Simulation summary

We ran anisotropic Eliashberg theory in r²SCAN on intermetallic LiSn3 (space group Pm-3m) and found that its superconducting temperature by anisotropic Eliashberg theory in r2SCAN is 9.0 K.
When Na2BeCl4 (space group Pmn21) is calculated with r2SCAN (remark: relaxed again to an a axis 11% shorter than its try's), the largest coupling of a longitudinal thickness vibration is 2.1 %, the largest longitudinal piezoelectric strain coefficient is 8.7 pC/N, the largest longitudinal piezoelectric stress coefficient is 0.20 C/m², the largest transverse coefficient e31,f of a clamped film is 0.16 C/m², the largest longitudinal piezoelectric voltage coefficient is 171.0 mV m/N and the largest harvesting figure e31,f²/ε is 0.5 GPa.
We ran r2SCAN on RbDyO2 (space group R-3m) and found that its volume is 17.1 Å³ per atom. Experiment gives RbDyO2 (R-3m) a volume of 16.96 Å³/atom (diffraction).
We ran r²SCAN+rVV10 on ordered Na0.5Li0.5I (space group Pmc21) and found that its magnetic moment is 0.00 μB per atom.